Calculated properties

CuNb4Si (space group P4/mcc, No. 124) by r2SCAN meta-GGA → resistivity ρa at T = 300 K 100 uOhm cm, c-axis resistivity at 300 K 46 uOhm cm
Os (space group P63/mmc) by r2SCAN meta-GGA → resistivity ρa at T = 300 K 8.5 uOhm cm, c-axis resistivity at 300 K 5.7 uOhm cm; vs experiment: resistivity 9.5 μΩ cm (hcp, 273 K)
In2IrBa (space group Cmcm, No. 63) by PBEsol + spin-orbit coupling → resistivity ρa at T = 300 K 30 uOhm cm, ρb(300 K) 89 uOhm cm, c-axis resistivity at 300 K 56 uOhm cm
Ga5Mg2 (space group I4/mmm, No. 139) by r2SCAN meta-GGA → resistivity ρa at T = 300 K 14 uOhm cm, c-axis resistivity at 300 K 30 uOhm cm
ordered Ba0.5Sr0.5PdIn2 (space group Amm2, No. 38) by r2SCAN meta-GGA → resistivity ρa at T = 300 K 25 uOhm cm, ρb(300 K) 26 uOhm cm, c-axis resistivity at 300 K 30 uOhm cm
PtNiLa2P2 (space group P-6m2, No. 187) by r2SCAN meta-GGA → resistivity ρa at T = 300 K 32 uOhm cm, c-axis resistivity at 300 K 110 uOhm cm
BaSi6 (space group Cmcm) by r2SCAN meta-GGA → resistivity ρa at T = 300 K 13 uOhm cm, ρb(300 K) 99 uOhm cm, c-axis resistivity at 300 K 120 uOhm cm
AlGaBa3Ge2 (space group Imm2, No. 44) by r2SCAN meta-GGA → resistivity ρa at T = 300 K 52 uOhm cm, ρb(300 K) 110 uOhm cm, c-axis resistivity at 300 K 910 uOhm cm
AlGaZnHf (space group Pmmm, No. 47) by PBEsol + spin-orbit coupling → resistivity ρa at T = 300 K 6.9 uOhm cm, ρb(300 K) 7.9 uOhm cm, c-axis resistivity at 300 K 7.5 uOhm cm
Au3Pd4Mn (space group I4/mmm, No. 139) by DFT (PBEsol) → resistivity ρa at T = 300 K 4.0 uOhm cm, c-axis resistivity at 300 K 4.2 uOhm cm
Ga2Lu (space group Imma, No. 74) by r2SCAN meta-GGA → resistivity ρa at T = 300 K 29 uOhm cm, ρb(300 K) 19 uOhm cm, c-axis resistivity at 300 K 29 uOhm cm
In4PdLa (space group Cmcm, No. 63) by r2SCAN meta-GGA → resistivity ρa at T = 300 K 19 uOhm cm, ρb(300 K) 36 uOhm cm, c-axis resistivity at 300 K 26 uOhm cm
CaPtIn2 (space group Cmcm) by r2SCAN meta-GGA → resistivity ρa at T = 300 K 14 uOhm cm, ρb(300 K) 24 uOhm cm, c-axis resistivity at 300 K 11 uOhm cm; vs experiment: resistivity 20 μΩ cm (295 K)
Pd2Co (space group I4/mmm, No. 139) by DFT (PBEsol) → resistivity ρa at T = 300 K 3.0 uOhm cm, c-axis resistivity at 300 K 3.4 uOhm cm
Ni2YSi2 (space group I4/mmm, No. 139) by r2SCAN meta-GGA → resistivity ρa at T = 300 K 21 uOhm cm, c-axis resistivity at 300 K 12 uOhm cm
ordered TiGe1.5Si0.5 (space group Pmma, No. 51) by r2SCAN meta-GGA → resistivity ρa at T = 300 K 17 uOhm cm, ρb(300 K) 19 uOhm cm, c-axis resistivity at 300 K 60 uOhm cm
Cu2Nb (space group P6/mmm, No. 191) by r2SCAN meta-GGA → resistivity ρa at T = 300 K 34 uOhm cm, c-axis resistivity at 300 K 3.9 uOhm cm
Ti4AuInN2 (space group P-6m2) by r2SCAN meta-GGA → resistivity ρa at T = 300 K 32 uOhm cm, c-axis resistivity at 300 K 65 uOhm cm
PtBaAs2 (space group Cmcm, No. 63) by PBEsol + spin-orbit coupling → resistivity ρa at T = 300 K 36 uOhm cm, ρb(300 K) 110 uOhm cm, c-axis resistivity at 300 K 30 uOhm cm
hcp Hf (space group P6_3/mmc, No. 194) by PBEsol + spin-orbit coupling → resistivity ρa at T = 300 K 35 uOhm cm, c-axis resistivity at 300 K 32 uOhm cm; vs experiment: resistivity 32 μΩ cm (hexagonal, single crystal, in the basal plane, 273 K), resistivity 32.7 μΩ cm (hexagonal, single crystal, along c, 273 K)
Pd6LaSi4 (space group P-6m2, No. 187) by r2SCAN meta-GGA → resistivity ρa at T = 300 K 41 uOhm cm, c-axis resistivity at 300 K 22 uOhm cm
V7Si (space group I4/mmm, No. 139) by r2SCAN meta-GGA → resistivity ρa at T = 300 K 76 uOhm cm, c-axis resistivity at 300 K 110 uOhm cm
ZnCu3Ca4 (space group Pmm2, No. 25) by r2SCAN meta-GGA → resistivity ρa at T = 300 K 19 uOhm cm, ρb(300 K) 12 uOhm cm, c-axis resistivity at 300 K 28 uOhm cm
SrPt3Al2 (space group P6/mmm) by PBEsol + spin-orbit coupling → resistivity ρa at T = 300 K 35 uOhm cm, c-axis resistivity at 300 K 5.8 uOhm cm
La3Ta2N6 (space group I4/mmm) by PBEsol + spin-orbit coupling → resistivity ρa at T = 300 K 52 uOhm cm, c-axis resistivity at 300 K 2900 uOhm cm
AgCu2Pd3 (space group P4/mmm, No. 123) by r2SCAN meta-GGA → resistivity ρa at T = 300 K 3.6 uOhm cm, c-axis resistivity at 300 K 4.8 uOhm cm
LaAl (space group Cmcm) by r2SCAN meta-GGA → resistivity ρa at T = 300 K 82 uOhm cm, ρb(300 K) 47 uOhm cm, c-axis resistivity at 300 K 32 uOhm cm
Ni2SbTe2 (space group P63/mmc) by r2SCAN meta-GGA → resistivity ρa at T = 300 K 23 uOhm cm, c-axis resistivity at 300 K 87 uOhm cm
Pd4Se (space group P-42_1c, No. 114) by r2SCAN meta-GGA → resistivity ρa at T = 300 K 48 uOhm cm, c-axis resistivity at 300 K 70 uOhm cm
In2Te (space group P-3m1) by PBEsol + spin-orbit coupling → resistivity ρa at T = 300 K 30 uOhm cm, c-axis resistivity at 300 K 23 uOhm cm
Mn5Ga2Si (space group I4/mmm) by DFT (PBEsol) → resistivity ρa at T = 300 K 26 uOhm cm, c-axis resistivity at 300 K 23 uOhm cm
In2Cu3PdZr2 (space group P-4m2, No. 115) by r2SCAN meta-GGA → resistivity ρa at T = 300 K 19 uOhm cm, c-axis resistivity at 300 K 19 uOhm cm